DFT results

MgCl2 in P-3m1 | GGA-PBE | computed smallest direct gap 5.70 eV [experiment: MgCl2 (R-3m): band gap 9.2 eV]
K4VP2I2 in P42/m | r2SCAN meta-GGA (remark: the magnetic order is undecided) | maximum atomic magnetic moment μ_max 1.18 μB | magnetisation μ_0M 0.03 T | magnetic energy difference ΔE = E_other − E_FM (lowest-energy other order) 0.0 meV per magnetic atom
YCd2 in I4/mmm | r2SCAN meta-GGA | volume 24.1 Å^3/atom [experiment: YCd2 (P-3m1): volume 24.09 Å³/atom (diffraction)]
Ti3VAl2C2 in P3m1 | r2SCAN meta-GGA | magnetic moment 0.00 μB per atom
double perovskite Cs2NaScF6, spin-paired calculation | r2SCAN meta-GGA | volume 17.2 Å^3/atom
HfOsSi in P-62m | DFT-LDA | E_f -0.87 eV atom⁻¹
CsMoO2N in Pbcm | r2SCAN meta-GGA | magnetic moment 0.00 μB per atom
FeVO3 in R-3 | r²SCANh | computed smallest direct gap 1.22 eV | volumetric mass density 5.14 g/cc
K4IrO3Te in P4_2/mmc | r2SCAN meta-GGA | magnetic moment 0.00 μB per atom
CoCN2 in P6_3/mmc | r2SCAN meta-GGA | computed smallest direct gap 1.04 eV
Ti2MoIr3Ga3 in P6_3/mmc, spin-paired calculation | GGA-PBE | volumetric mass density 12.09 g/cc | cohesive energy per atom 5.74 eV atom⁻¹ | DOS at E_F 0.67 per eV per atom
Cs2Au2ZnAs2 in C2/m | r2SCAN meta-GGA | computed band-gap energy 1.76 eV
MnTcO3 in R3c | a learned potential, on a structure that the potential relaxed and DFT didn't | MLIP-relaxed volume (no DFT relaxation) 10.94 Å^3/atom | energy of formation ΔE_f from a machine-learned interatomic potential at the geometry optimized with that potential rather than DFT -1.706 eV atom⁻¹ | MLP-predicted formation energy with respect to competing phases for a structure relaxed by the MLP only, without DFT 44 meV atom⁻¹
LiMnS2 in I4_1/amd | r²SCAN+rVV10 | E_f -1.17 eV atom⁻¹
2H-NbSe2 | r²SCAN+rVV10 | volume 22.7 Å^3/atom [experiment: volume 21.44 Å³/atom (diffraction)]
monoclinic GaAlO3 in C2/m | AFQMC on the volume (with the RPA's size correction and r²SCAN's curve) | AFQMC equilibrium volume 9.90 Å^3/atom | bulk modulus K calculated with AFQMC 187 GPa
Pd9Se in Cmmm | GGA-PBE | volumetric mass density 10.76 g/cc | E_hull (compound itself excluded from the hull) 15 meV atom⁻¹ | cohesive energy per atom 3.67 eV atom⁻¹ | DOS at E_F 1.30 per eV per atom
CrVTeBr3 in Ima2 | r²SCAN+U+rVV10 | maximum atomic magnetic moment μ_max 3.37 μB | magnetisation μ_0M 0.44 T | absolute spin polarisation at the Fermi level 100 % | magnetic energy difference ΔE = E_other − E_FM (lowest-energy other order) 9.8 meV per magnetic atom
Si2O2NF in Cc | optB86b-vdW | E_exfol 14.5 meV/Å^2
La2CuAs2 in P6_3/mmc | r2SCAN meta-GGA | E_f -1.38 eV atom⁻¹
CaCu4MgO8 in I-4 | GGA-PBEsol | magnetic moment 0.00 μB per atom
CsCaFe4As4 in P4/mmm | r2SCAN meta-GGA | magnetic moment 0.00 μB per atom
BiCdO2Cl in Amm2 | r²SCAN+rVV10 | volumetric mass density 6.88 g/cc | cohesive energy per atom 3.56 eV atom⁻¹
Ba4PbTe4S in R3m | r²SCAN+rVV10 | E_f -1.83 eV atom⁻¹